Computed values

CuLaOS in P4/nmm, biaxial ε∥ = +0.5%, (110) plane by PW91 => hole effective mass (harmonic mean over directions) 0.806 mₑ
O6Ti2Zr in C2, biaxial ε∥ = -0.75%, (100) plane by DFT-PBEsol (remark: doubtful) => hole effective mass (harmonic mean over directions) 1.984 mₑ
brookite O2Ti in Pbca, uniaxial strain ε = +3% along [010] by GFN1-xTB (tight binding) => hole effective mass (harmonic mean over directions) 2.672 mₑ, strain energy per atom 4.934 meV atom⁻¹, tension-positive uniaxial stress 5.497 GPa; vs observed: unstrained O2Ti (anatase, I41/amd): hole mass 0.8 m_e (298 K)
CaHfMoO6 in P312 by DFT-PBE => hole effective mass (harmonic mean over directions) 4.453 mₑ
BeZnS2 in R3m by PBE+U => hole effective mass (harmonic mean over directions) 0.481 mₑ
γ-InSe by PBE+D3(BJ) (remark: doubtful: the gap is so narrow that the bands may be inverted) => hole effective mass (harmonic mean over directions) 0.101 mₑ; vs observed: hole mass 0.73 m_e (3-layer polytype, in the basal plane, photoluminescence of acceptor levels)
Bi2Sb4Te9, 2D form by DFT-PBE => hole effective mass (harmonic mean over directions) 0.528 mₑ
BiLi2S4Sc in C2/m by DFT-PBEsol => hole effective mass (harmonic mean over directions) 0.656 mₑ
RbCdF3 in Pm-3m, -1.5% biaxial strain in the (110) plane by DFT (r2SCAN) (remark: doubtful) => hole effective mass (harmonic mean over directions) 1.014 mₑ
Al3As5Ga3Sb in Cm by DFT (r2SCAN) => hole effective mass (harmonic mean over directions) 0.194 mₑ
Mg2Zn3O5 in R-3m, at 3 GPa by DFT (r2SCAN) => hole effective mass (harmonic mean over directions) 1.238 mₑ
Hf2ZrTiO8 in P-42m by DFT-PBEsol (remark: doubtful) => hole effective mass (harmonic mean over directions) 2.294 mₑ
S4SnZr, 2D form by DFT-PBEsol (remark: doubtful: the gap is so narrow that the bands may be inverted) => hole effective mass (harmonic mean over directions) 0.331 mₑ
Al2GaO6Sc in R3 by DFT-PBE => hole effective mass (harmonic mean over directions) 1.696 mₑ
Cs2O in R-3m, shear strain of +4.5% between the [0001] and [1-100] directions by PBE+D3 (remark: doubtful) => hole effective mass (harmonic mean over directions) 1.998 mₑ
HfO6PbSc2 in P4/mmm by DFT-PBEsol (remark: doubtful) => hole effective mass (harmonic mean over directions) 1.117 mₑ
InO3Sc in R-3 by DFT-PBEsol (remark: doubtful) => hole effective mass (harmonic mean over directions) 1.776 mₑ
PbTe2Zn in P3m1 by optB88-vdW => hole effective mass (harmonic mean over directions) 0.358 mₑ, elastic constant C11 48.49 GPa, elastic constant C12 19.13 GPa, elastic constant C13 17.10 GPa, elastic constant C33 35.59 GPa
Hf5S6Se4 in Cm by rev-vdW-DF2 => hole effective mass (harmonic mean over directions) 0.542 mₑ
SnSi2O6 in C2, on the lattice of TiSi2O6 by DFT-PBE => hole effective mass (harmonic mean over directions) 2.885 mₑ
hexagonal SZn, uniaxial strain ε = +1.5% along [1-100] by DFT (LDA) => hole effective mass (harmonic mean over directions) 0.471 mₑ, strain energy per atom 1.218 meV atom⁻¹, tension-positive uniaxial stress 1.389 GPa; vs observed: unstrained SZn (P63mc): hole mass 0.49 m_e (in the basal plane, top)
Ge3N8Zr3 in Imm2, uniaxial strain ε = -1% along [001] by DFT-PBEsol (remark: doubtful) => hole effective mass (harmonic mean over directions) 2.849 mₑ
GeHf2O8Si in I-4 by DFT-PBEsol (remark: doubtful) => hole effective mass (harmonic mean over directions) 1.422 mₑ
Hf2IrO8Ta in Cmm2 by DFT (LDA) => hole effective mass (harmonic mean over directions) 1.520 mₑ
InN2Sc in R3m by WC => hole effective mass (harmonic mean over directions) 0.901 mₑ
O10Ta3V in Pmm2 by PBE+U (remark: doubtful) => hole effective mass (harmonic mean over directions) 2.311 mₑ
MgSn7O8 in R3m by DFT-PBEsol (remark: doubtful: the gap is so narrow that the bands may be inverted) => hole effective mass (harmonic mean over directions) 3.996 mₑ
CaO6Sn2Sr in Fm-3m, pressurized to 7.5 GPa by DFT (r2SCAN) (remark: doubtful) => hole effective mass (harmonic mean over directions) 1.000 mₑ
HgZn2S3 in P3m1, +0.5% biaxial strain in the (0001) plane by DFT (LDA) => hole effective mass (harmonic mean over directions) 0.304 mₑ
AgBiClN in R3m by rev-vdW-DF2 => hole effective mass (harmonic mean over directions) 0.601 mₑ
CdGe4Mg3O8 in Pm by DFT (r2SCAN) (remark: doubtful) => hole effective mass (harmonic mean over directions) 1.901 mₑ
Sb2O2ClBr, sheet, +4.8% uniaxial strain in its plane, at right angles to a shortest lattice vector by DFT-PBEsol => hole effective mass (harmonic mean over directions) 0.943 mₑ, 2D uniaxial stress σ (positive in tension) 1.552 N/m